compound; symmetry; case; experimental value; functional; remark; result
As1 B4 P1 Sb2; R3m; -; -; DFT (LDA); -; volume 15.0 Å³/atom
Ag1 Ga1 Ni2; P4/mmm; -; -; HSEsol; -; computed band gap 0.00 eV
In2 La3; Immm; -2.4% biaxial strain in the (010) plane; -; BLYP; doubtful: it relaxed to a cell whose proportions differ from the given one's by over 8%; volume 34.4 Å³/atom
Al1 Mg1 Ni1 Pd1; I4/mmm; -; -; WC; doubtful: it includes the strain energy of another functional's geometry; energy of mixing from MgNi2Al and MgPd2Al in the P4/mmm structure 22.16 meV/atom
Hf1 Mn1 Pd2; I4/mmm; -; -; DFT-r2SCAN; -; formation energy -0.59 eV/atom
Ag1 Au1 Pt2 Zr8; I4/mmm; -0.8% biaxial strain in the (100) plane; -; DFT-PBEsol; -; computed band gap 0.00 eV
Ag1 Cu1; P-6m2; -; -; DFT-HSE06; -; bulk modulus 102 GPa
Al2 In1 N3; I-4m2; +0.5% biaxial strain in the (001) plane; -; DFT-PBEsol; without LO-TO splitting; highest zone-center phonon frequency 709 cm-1
Ru3 Ta2 Y1; P4/mmm; -; -; LAK; -; volume 18.0 Å³/atom
Li2MgGeSe4; I-4; -; -; r2SCAN+SOC; -; computed band gap 2.37 eV
BaZnOS; P63mc; -; BaZnOS (Cmcm): volume 19.47 Å³/atom (240 K, diffraction); SCAN+rVV10; -; volume 21.1 Å³/atom
Co1 Ti2; I4/mmm; -; -; OFR2; -; net magnetic moment 0.14 μB/atom
zinc telluride; F-43m; +3% shear strain between [001] and [110]; -; DFT-PBEsol; -; "energy relative to the unstrained cell 2.531 meV/atom; shear stress 0.968 GPa"
MgAg4Zn2Ga; P4/mmm; -; -; MACE-MPA-0 (machine-learned potential); doubtful: it relaxed to a cell whose proportions differ from the given one's by over 8%; bulk modulus 75 GPa
In7 N2 P5; R3m; -; -; OFR2; doubtful: it includes the strain energy of another functional's geometry; formation energy -0.14 eV/atom
ε-indium(III) sulfide; -; -; In2S3 (beta, tetragonal, I41/amd): band gap 2.0 eV (single crystal, optical absorption); DFT-HSE06; -; computed band gap 1.42 eV
H1 K3 O4 Se1; P-43m; -; -; MACE-MPA-0 (machine-learned potential); -; volume 20.4 Å³/atom
ordered Hg0.25Mg0.75Te; Amm2; -1% uniaxial strain along [001]; -; DFT-r2SCAN; -; "lowest optical phonon at the zone centre (negative if imaginary) 24.53 cm⁻¹; mean electronic relative permittivity 6.378; long-wavelength refractive index (mean over directions) 2.525"
Al1 B3 P1 Sb3; R3m; -; -; r2SCAN+D3(BJ)-ATM; -; density of states within about 0.2 eV of the Fermi level 0.169 states/eV per atom
Al1 La1 Te2; Pm; -3.6% uniaxial strain along [001], other dimensions held; -; SCAN0; -; computed smallest direct gap 1.522 eV
Ag1 Sc1 Se2; P-3m1; at 3 GPa; -; DFT-PBEsol; -; volume 20.1 Å³/atom
Co8Al3C; P422; -; -; DFT (LDA); -; "density of states within about 0.4 eV of the Fermi level 1.268 states/eV per atom; spin polarisation near the Fermi level -50.41 %; largest spin moment on one atom 0.952 μB"
Mo2RhAl; Pmmm; -; -; RPA@r2SCAN; doubtful: it includes the strain energy of another functional's geometry; formation energy -0.22 eV/atom
Hf2ZrTiN2; Amm2; -; -; DFT-PBEsol; without LO-TO splitting; highest zone-center phonon frequency 584 cm-1
Al1 C2 Hf1; P4/mmm; -; -; DFT-r2SCAN; -; lowest optical phonon at the zone centre (negative if imaginary) 191.7 cm⁻¹
Ge7 Si4 Sn3; R3m; -; -; MS1; -; computed band gap 0.00 eV
TiRh2Ga; I4/mmm; -; -; DFT-PBEsol; -; formation energy -0.90 eV/atom
Al2 Pt1 Ru1; Fm-3m; on the lattice of PtNiAl2; -; DFT-PBEsol; -; "density of states within about 0.2 eV of the Fermi level 0.281 states/eV per atom; mean Fermi velocity 4.861 10⁵ m/s"
Al1 In1 O7 Si2; C2; -; -; DFT-HSE06; -; "mean distance from In to its 6 nearest neighbours 2.209 Å; mean distance from Al to its 6 nearest neighbours 1.932 Å"
Ag1 Hg2 S1 Sc1 Se3; Cm; on the lattice of AgHg2GaSe3S; -; DFT (LDA); -; computed band gap 0.81 eV
In2 O6 Ti1 Zn1; R3; -4.5% uniaxial strain along [0001]; -; SCAN+rVV10; -; volume 11.1 Å³/atom
chromium silicon telluride; R-3; -; ordered moment 2.86 μB (layered rhombohedral, single crystal, for Cr, 2 K, dc magnetization); DFT-r2SCAN; -; largest spin moment on one atom 3.313 μB